We ran HSE06 hybrid DFT on LuBi2O4Br (P4/mmm) and found that its calculated direct band gap is 2.83 eV.
When CuIn2AsS2 (I-4m2) is calculated with r2SCAN+rVV10, the total magnetic moment per atom is 0.0 μ_B/atom.
We ran r2SCAN+U on rhombohedral La7Mo7O30 (#148) (remark: the magnetic order is undecided) and found that its maximum local magnetic moment is 1.67 μB, its saturation magnetization is 0.06 T and its magnetic energy difference ΔE = E_other − E_FM (lowest-energy other order) is 0.0 meV per magnetic atom.
We ran r2SCAN meta-GGA on a hexagonal GaGe5Mn6Zr(0001) slab (#187) and found that its specific surface energy is 1.6 J m-2.
We ran r2SCAN meta-GGA on a tetragonal TiW7(1 1 3) slab (#123) and found that its WF is 4.4 eV.
We ran r2SCAN meta-GGA on an orthorhombic Fe11ReY(0 1 1) slab (#44) and found that its specific surface energy is 2.1 J m-2.
When orthorhombic Ga2Ir (#63) is calculated with r2SCAN meta-GGA, the total magnetic moment per atom is 0.0 μ_B/atom.
When orthorhombic AsGeMgP (#24) is calculated with r2SCAN+rVV10, the modulus of rigidity is 32 GPa and the Young's modulus E is 82 GPa.
We ran HSE06 hybrid DFT on LuVO3 (Pnma) and found that its volume is 11 Å^3/atom.
When cubic Fe4HfMn (#216) is calculated with r2SCAN meta-GGA, the modulus of rigidity is 78 GPa and the Young's modulus E is 197 GPa.
We ran r2SCAN+DMFT at 600 K with a fixed double counting, paramagnetic on hexagonal NiPdSi (#189) and found that its E_g (DMFT, paramagnetic) is 0.0 eV, its DMFT mass renormalization is 1.07, its Sommerfeld coefficient γ per formula unit from DMFT is 1.7 mJ/(mol K²), its DMFT instantaneous local magnetic moment is 0.909 μB and its DMFT local moment m_loc on long timescales is 0.00 μB.
We ran HSE06 hybrid DFT on aktashite (As4Cu6Hg3S12) and found that its Young's modulus E is 63.8 GPa, its modulus of rigidity is 24 GPa, its bulk modulus is 57 GPa and its universal anisotropy index is 0.77.
When monoclinic O7Rb2W2 (#15) is calculated with r2SCAN meta-GGA, the theoretical density is 5.00 g/cm³, the ΔE vs. competing phases is 67 meV per atom and the E_coh is 5.71 eV atom⁻¹.
When Ti4MnSb2 (I4/mcm) is calculated with r2SCAN meta-GGA, the maximum local magnetic moment is 2.36 μB, the saturation magnetization is 0.08 T, the magnitude of the spin polarization at the Fermi level is 52 % and the magnetic energy difference ΔE = E_other − E_FM (lowest-energy other order) is 31 meV per magnetic atom.
We ran r2SCAN meta-GGA on hexagonal NbS (#187) and found that its volume is 16 Å^3/atom. As measured, NbS (P-6m2) has a volume of 15.55 Å³/atom (diffraction).
When wurtzite OZn is calculated with r2SCAN meta-GGA, the bulk modulus is 150 GPa. When OZn (P63mc) is measured, the bulk modulus is 142.56 GPa (wurtzite, single crystal, 298 K, adiabatic, Hill average, ultrasonic pulse).